Crystal, Symmetry, System, experiment, Theory, Remark, Result
Pd5GeSi4, P4/mmm, -, -, DFT-LDA, -, computed band gap 0.00 eV
layered hexagonal MgMoN2, -, "(10-10) biaxial strain, ε∥ = -4.5%, ε⊥ = 0", -, hybrid DFT (HSE06), -, computed smallest direct gap 2.080 eV
LaRu2GeAs, I4mm, -, -, PET-OMat-S (machine-learned potential), -, shear modulus (Hill average) 66.15 GPa; Young's modulus (Hill average) 166.6 GPa; elastic constant C11 215.3 GPa; elastic constant C12 94.56 GPa; elastic constant C13 69.72 GPa; elastic constant C33 157.2 GPa
TiZn2Al, P4/mmm, -, -, DFT (PBEsol), without LO-TO splitting, highest zone-center phonon 349 cm-1
CeFeGe3, I4mm, -2% uniaxial strain along [001], "unstrained CeFeGe3 (I4mm): band gap 0 eV (a metal, no gap)", hybrid DFT (HSE06), -, computed band gap 0.00 eV
YCo3B2, P6/mmm, -, -, PET-OMat-S (machine-learned potential), without LO-TO splitting, highest zone-center phonon 599 cm-1
NaKH2, R3m, -, -, vdW-DF, -, hole mass (harmonic mean over directions) 1.645 m_e
fluorite-type PtSn2, Fm-3m, +2% biaxial strain in the (111) plane, unstrained PtSn2 (Fm-3m): volume 22.25 Å³/atom (diffraction), optB86b-vdW, -, volume 23.4 Å³/atom
Cs2SrZnBi2, P-4m2, -, -, SevenNet-l3i5 (machine-learned potential), -, formation energy -0.49 eV/atom
BaMgAl2Si, Imm2, -, -, DFT (r2SCAN), doubtful, "Drude plasma energy (mean over directions) 2.376 eV; resistivity times mean free path, ρλ (mean over directions) 46.12 10⁻¹⁶ Ω m²"
LiZn2GaS4, I-42m, -, -, SG4, doubtful: it includes the strain energy of another functional's geometry, formation energy -0.86 eV/atom
Pb2CdSnS4, Pmm2, -, -, HISS, -, computed smallest direct gap 0.287 eV
Mo3Rh2Cu3, Amm2, -, -, DFT (PBEsol), -, density of states within about 0.2 eV of the Fermi level 1.078 states/eV per atom; shear modulus (Hill average) 48.35 GPa; Young's modulus (Hill average) 135.6 GPa; Poisson's ratio (Hill average) 0.402; longitudinal speed of sound in a polycrystal 5.314 km/s; transverse speed of sound in a polycrystal 2.150 km/s
NbRh5, Cmmm, -1.2% equibiaxial strain in (001), -, DFT (r2SCAN), -, lattice constant a 3.803 Å; lattice constant b 11.37 Å; lattice constant c 3.907 Å; density 11.95 g/cm³; mean distance to the nearest neighbour 2.662 Å; shortest distance from Nb to its first shell of neighbours 2.654 Å
Au2ZnSiSe2S2, C2, on the lattice of Ag2ZnSiSe2S2, -, DFT (PBEsol), -, lowest optical phonon at the zone centre (negative if imaginary) -28.10 cm⁻¹
Fe4AlGe3, Im-3m, -, -, hybrid DFT (HSE06), -, bulk modulus 229 GPa
LuTaAs2, P6_3/mmc, -, -, HISS, -, volume 19.6 Å³/atom
Cu3Au-type Mn3Ge, -, under uniaxial strain of +2.4% in the [001] direction, -, DFT (r2SCAN), -, density 7.211 g/cm³; mean distance to the nearest neighbour 2.656 Å; shortest distance from Mn to its first shell of neighbours 2.656 Å; longest distance from Mn to its first shell of neighbours 2.698 Å; mean transverse strain -0.699 %
BAlAs2, Pmm2, -, -, hybrid DFT (HSE06), -, computed band gap 0.79 eV
Ta2IrPtCu2Al2, P-4m2, -, -, hybrid DFT (HSE06), doubtful: it includes the strain energy of another functional's geometry, formation energy -0.56 eV/atom
alpha-quartz SiO2, P3221, -, "highest zone-centre phonon 1157 cm⁻¹ (1.5 K, infrared reflectivity fit)", DFT (PBEsol), without LO-TO splitting, highest zone-center phonon 1134 cm-1
IrRhCdGa, F-43m, -, -, LDA+SOC, -, formation energy -0.21 eV/atom
CoNiCuSn2, P3m1, on the lattice of CoNiCuAl2, -, LAK, -, density of states within about 0.2 eV of the Fermi level 0.440 states/eV per atom
wurtzite cadmium telluride, P6_3mc, "+1% strain along [0001], no Poisson relaxation", unstrained CdTe (F-43m): highest zone-centre phonon 141 cm⁻¹ (Raman scattering), sX-LDA, without LO-TO splitting, highest zone-center phonon 145 cm-1
TiAg3, P6_3/mmc, +2% equibiaxial strain in (0001), -, r²SCAN-L, doubtful, volume 18.1 Å³/atom
Nb2TiSnS8, P-1, -, -, rVV10, -, bulk modulus 38 GPa
KRb3Cl4F4, Amm2, -, -, r²SCAN+rVV10, -, hole mass (harmonic mean over directions) 3.253 m_e; energy of mixing from RbClF and KClF in the I4/mmm structure 4.660 meV/atom
Ag2In2Zr2Te5Se, Pm, -, -, hybrid DFT (HSE06), doubtful: it includes the strain energy of another functional's geometry, energy of mixing from AgInZrTe3 and AgInZrSe3 in the P21/m structure 5.685 meV/atom
Sc2AlN3, I4/mmm, under uniaxial strain of +1.5% in the [001] direction, -, GAM, without LO-TO splitting, highest zone-center phonon 665 cm-1
In3BN2P2, P-4m2, -, -, DFT (r2SCAN), -, volume 16.8 Å³/atom
YIr, P6_3/mmc, -, -, DFT (r2SCAN), -, density 10.23 g/cm³; mean distance to the nearest neighbour 2.775 Å; lattice constant a 4.454 Å
ScAl2B2N5, Imm2, -, -, SCAN, -, computed smallest direct gap 2.521 eV